Q: What does HSE give for HgAgTlI₄ in I-4?
A: The volume is 48.6 Å³/atom.

Task: estimate the r2SCAN+rVV10 result for Al₄Rb₃SbBr₁₂ in I23.
Answer: volume 33.3 Å³/atom

Task: estimate the r2SCAN+rVV10 result for Hf₂N₂Se in P6₃/mmc.
Answer: volume 14.8 Å³/atom

In the lab, Pd3P2S8 (P-3m1) shows a volume of 22.54 Å³/atom (diffraction).
Q: What does optB86b-vdW give for palladium thiophosphate (Pd₃P₂S₈) in P-3m1?
A: The volume is 22.9 Å³/atom.